We ran vdW-DF-cx on Mo3Pt5 [Pbam, #55] and found that its theoretical band gap is 0.00 eV. We ran r2SCAN+rVV10 on GeWSSe3 [Pm] (on the lattice of SnWSSe3) and found that its average nearest-neighbor distance ⟨dNN⟩ is 2.422 Å and its Ge-site bond length averaged over the 6 nearest neighbours is 2.666 Å. When orthorhombic indium(III) tungstate (+3% biaxial strain parallel to (001)) is calculated with r2SCAN+D3(BJ)+SOC, the mean atomic volume is 19.2 A^3/atom. Measurements on unstrained In2W3O12 (Pbcn) find a volume of 18.38 Å³/atom (diffraction). We ran DFT (PBEsol) on V3PdN [Pm-3m, #221] and found that its Poisson's ratio (Hill) is 0.301, its polycrystalline longitudinal elastic wave velocity vl is 7.268 km s⁻¹, its polycrystalline transverse sound velocity is 3.878 km s⁻¹ and its elastic-constant Debye temperature TD is 566.9 K.